Sr2CaWO6 (P21/c); vdW-DF2; volume 14.7 Å³ per atom [measured: volume 13.84 Å³/atom (293 K, diffraction)]
fergusonite LaNbO4; HSE06+D3; lattice constant a 7.241 Å; lattice constant b 11.366 Å; lattice constant c 5.142 Å; cell angle β 130.38 degrees [measured: a = 5.558, b = 11.529, c = 5.201 Å (monoclinic fergusonite, 300 K, I2/a setting, powder XRD, on the paper's own axes)]
ErPt2 Laves phase; PET-OMat (a learned potential that was trained on PBE), at its own relaxed structure and not DFT's; formation energy -1.12 eV per atom [measured: formation enthalpy -323.3 kJ/mol (powder, direct synthesis calorimetry)]
antiperovskite MgNi3C; revTPSS; formation energy -0.10 eV per atom
TiN; BLYP (remark: the same as without the splitting, since it is a metal in BLYP); highest phonon at Γ with LO-TO splitting 469 cm⁻¹
AgAlTe2 (I-42d); MS2; formation energy -0.36 eV per atom
TlBiS2 (R-3m); r²SCAN+rVV10; cohesive energy 3.26 eV per atom
PrAs (Fm-3m); optB88-vdW; lattice constant a 6.078 Å [measured: a = 6.01 Å (NaCl type, 298 K)]
Mn3B4 (Immm); vdW-DF2; volume 8.3 Å³ per atom [measured: volume 8.24 Å³/atom (diffraction)]
1T-TiSe2; PBEsol (remark: the same as without the splitting, since it is a metal in PBEsol); highest phonon at Γ with LO-TO splitting 305 cm⁻¹
hcp Er; PBEsol; bulk modulus 46 GPa [measured: bulk modulus 41.1 GPa]
Na3Sn2ClF6 (R-3c); BLYP; formation energy -2.48 eV per atom
fluorite-type PbF2; PBE+D3; electronic permittivity 3.31 [measured: electronic permittivity 2.9 (fluorite, approximate value)]
HgSO4 (Pmn2_1); vdW-DF2; theoretical band gap 1.07 eV [measured: band gap 4.13 eV (298 K, UV-Vis-NIR transmittance)]
NaGe3P3 (Pmc2_1), r2SCAN-optimized structure; HSE06; theoretical least direct gap 2.07 eV
zinc-blende HgSe; MS2; isotropic shear modulus 13.4 GPa; isotropic Young's modulus 36.8 GPa; isotropic Poisson's ratio 0.378; elastic constant C11 59.5 GPa; elastic constant C12 45.4 GPa; elastic constant C13 45.4 GPa [measured: shear modulus 14.8 GPa (isotropic average of measured elastic constants), Poisson's ratio 0.361 (isotropic average of measured elastic constants), C11 61 GPa (300 K), C12 51.9 GPa]
orthorhombic Ag8SnSe6, r2SCAN-optimized structure; r²SCAN0 (remark: it relaxed far from the starting structure); theoretical least direct gap 1.71 eV [measured: band gap 0.83 eV (optical absorption edge)]
Dy3Ga5O12 (Ia-3d); LDA; volume 11.1 Å³ per atom [measured: volume 11.65 Å³/atom (300 K, diffraction)]
zinc-blende ZnSe (F-43m); RPBE; highest phonon at Γ with LO-TO splitting 228 cm⁻¹; LO phonon at Γ 228 cm⁻¹ [measured: zone-centre LO phonon 250 cm⁻¹ (zincblende, 298 K)]
CsGdHgSe3 (Cmcm); HSEsol (remark: in its own antiferromagnetic order); net magnetic moment 0.00 μB per atom
zinc-blende GaAs (F-43m); PBE+D3; theoretical band gap 0.43 eV [measured: band gap 1.42 eV (cubic, direct)]
L12 Ni3Si; r2SCAN; lattice constant a 3.462 Å [measured: a = 3.507 Å (Cu3Au type)]
monoclinic WO2 (P21/c); revPBE; net magnetic moment 0.00 μB per atom
chalcopyrite AgAlS2 (I-42d); HSE06; lattice constant a 5.744 Å; lattice constant c 10.388 Å [measured: a = 5.707, c = 10.28 Å (chalcopyrite, 298 K)]
MnWO4 (P2/c); revPBE; highest phonon at Γ with LO-TO splitting 804 cm⁻¹
NaSb (P21/c); r2SCAN; volume 29.9 Å³ per atom [measured: volume 29.80 Å³/atom (diffraction)]
Cs2W3O9(TeO3) (P6_3); vdW-DF-cx; theoretical band gap 2.77 eV
ilmenite MgTiO3; r²SCAN+D4 (remark: without LO-TO splitting); highest zone-center phonon frequency 722 cm⁻¹ [measured: highest zone-centre phonon 714 cm⁻¹ (powder, 293 K, Raman spectroscopy)]
CsH2PO4 (P2_1/m), r2SCAN-optimized structure; RPA (remark: Reuss's bound; only a stand-in for this quantity); bulk modulus 24 GPa
GaCl3 (C2/m); PET-MAD (a learned potential that was trained on r²SCAN), at its own relaxed structure and not DFT's; volume 30.7 Å³ per atom [measured: volume 29.31 Å³/atom (diffraction)]
InAs, using the r2SCAN-rVV10 relaxed structure; G₀W₀@HSE06; theoretical least direct gap 0.51 eV [measured: band gap 0.36 eV (zinc blende)]
Cs3Bi2I6Cl3 (P-3m1); LDA; volume 38.7 Å³ per atom